How well do first-principles methods describe DyAl2Si2 (P-3m1)?

Volume. In the lab it is 19.93 Å³/atom (diffraction). Calculations give 19.76 Å³/atom with r2SCAN+rVV10 and 19.88 Å³/atom with r²SCAN.